Crystal  Space group  Case  Functional  Remark  Highest phonon wavenumber at q = 0 (without LO–TO splitting) [cm-1]  experiment
HfZr₂TiO₈  C222, No. 21  +1.6% strain along [001], no Poisson relaxation  PET-OMat-S (machine-learned potential)  without LO-TO splitting  769  -
SnGeO₄  Cmmm, No. 65  -  PET-MAD-S 1.6 (machine-learned potential)  without LO-TO splitting  803  -
Cd₂SSe  P3m1, No. 156  under biaxial strain of -4.5% in the (0001) plane  DFT (PBE)  without LO-TO splitting  265  -
CsRbPb2Br6  P4/mmm  -  PET-MAD-S 1.6 (machine-learned potential)  without LO-TO splitting  164  -
TiTaW₆  Pmmm, No. 47  -  EAM (force field)  without LO-TO splitting  283  -
cubic ThO₂  -  -  DFT (r2SCAN)  without LO-TO splitting  451  highest zone-centre phonon = 465.7 cm⁻¹ (Raman)
TaV₂WCN₃  P3m1, No. 156  -  PET-OMAD-S (machine-learned potential)  without LO-TO splitting  708  -
TlAlSiO₄  P6₃, No. 173  -  SevenNet-l3i5 (machine-learned potential)  without LO-TO splitting  1033  -
PbZrO₃  P4mm, No. 99  under biaxial strain of -2.25% in the (001) plane  PET-MAD-S 1.6 (machine-learned potential)  without LO-TO splitting  586  -
Sr₂YSbO₆  I4/m, No. 87  -  MACE-MPA-0 (machine-learned potential)  without LO-TO splitting  730  -
PbSnS2  R-3m  on the lattice of PbSnSe2  DFT (PBE)  without LO-TO splitting  197  -
Al8P5As3  Pm  -  GFN1-xTB (tight binding)  without LO-TO splitting  414  -
Pb2ZrTiO6  I4/m  -  DFT (PBEsol)  without LO-TO splitting  787  -
LaYAl₂O₆  R32, No. 155  ε_biax = +2.4% in the (0001) plane, all other strains zero  DFT (PBEsol)  without LO-TO splitting  697  -
AgCu3O2  R-3m  at 4 GPa  DFT (PBEsol)  without LO-TO splitting  640  -
BaCaHf₂O₆  Pmm2, No. 25  -  SevenNet-l3i5 (machine-learned potential)  without LO-TO splitting  786  -